Simulation summary

LiFeCr2O8 (C2/m)
functional: r²SCAN+U
computed E_gap: 2.2 eV

SrCoReO6 (P4/nmm, No. 129)
functional: r²SCAN+U
computed E_gap: 1.2 eV

CaAl2O(BO3)2 (R-3c, No. 167)
functional: DD-r²SCANH
computed E_gap: 9.1 eV

Cs2K4TlP3 (P1, No. 1)
functional: r²SCAN+rVV10
computed E_gap: 1.0 eV

Y2Pt2In (C2/c, No. 15), no spin
functional: DFT-r2SCAN
computed E_gap: 0.0 eV

KVCl3 (P63/mmc, No. 194)
functional: DFT-HSE06
computed E_gap: 4.3 eV

double perovskite Ba2InSbO6
functional: r²SCANh
computed E_gap: 2.6 eV

K2PtBr5 (Cmcm)
functional: DFT-HSE06
computed E_gap: 0.0 eV

K2La2Ti3O10 (I4/mmm, No. 139)
functional: r²SCAN+rVV10
computed E_gap: 2.5 eV
experiment: band gap = 3.58 eV (powder)

C4H2S4 (P1)
functional: DFT-HSE06
computed E_gap: 1.2 eV

PbHgF6 (P312, No. 149)
functional: DFT-HSE06
computed E_gap: 3.0 eV

LiTlF4 (I41/a, No. 88)
functional: DFT-HSE06
computed E_gap: 4.6 eV

In2ZrCl6 (Fm-3m, No. 225)
functional: DFT-HSE06
computed E_gap: 3.7 eV

KYTe2 (R-3m)
functional: DFT-HSE06
computed E_gap: 2.0 eV

Hg2As2PBr (C2/c, No. 15)
functional: DFT-HSE06
computed E_gap: 1.5 eV

LuAgCu4S4 (P2/c, No. 13)
functional: DFT-HSE06
computed E_gap: 1.8 eV

KBi (P21/c, No. 14)
functional: DFT-HSE06
computed E_gap: 0.8 eV

Li3AgF5 (R-3c)
functional: DFT-r2SCAN
computed E_gap: 0.9 eV

BiIrSe (P213)
functional: DFT-HSE06
computed E_gap: 1.2 eV

Li2TiO3 (lithium metatitanate) (Fddd, No. 70)
functional: GW (G₀W₀@r²SCAN)
computed E_gap: 5.2 eV

MgZnSe2 (I-42d, No. 122)
functional: DFT-HSE06
computed E_gap: 3.0 eV

LiBaInAs2 (I-4m2, No. 119)
functional: HSEsol
computed E_gap: 0.8 eV

TiSiO4 (titanium orthosilicate) (Imm2, No. 44)
functional: DFT-HSE06
computed E_gap: 5.8 eV

LiIrP2 (P63/mmc, No. 194)
functional: DFT-HSE06
computed E_gap: 0.4 eV

Cs4BiO3I (R3m)
functional: r²SCANh
computed E_gap: 2.9 eV

Ba2BiNbN2 (P21/m)
functional: DFT-HSE06
computed E_gap: 1.3 eV

PrMgZn4 (F-43m, No. 216)
functional: DFT-r2SCAN
remark: 4f levels left out
computed E_gap: 0.0 eV

orthorhombic bismuth manganite
functional: DFT-HSE06
computed E_gap: 2.8 eV
experiment: BiMnO3 (monoclinic distorted perovskite, C2/c): band gap = 0.9 eV (powder, soft X-ray emission and absorption)

DyRhTe (F-43m, No. 216)
functional: DFT-r2SCAN
remark: 4f levels left out
computed E_gap: 0.5 eV

ThCoGe (Pnma)
functional: DFT-r2SCAN
computed E_gap: 0.0 eV

Cs2RaCaI6 (P21/c, No. 14)
functional: DFT-HSE06
computed E_gap: 5.0 eV

TlReO4 (thallium perrhenate) (I41/amd, No. 141)
functional: DFT-r2SCAN
computed E_gap: 4.1 eV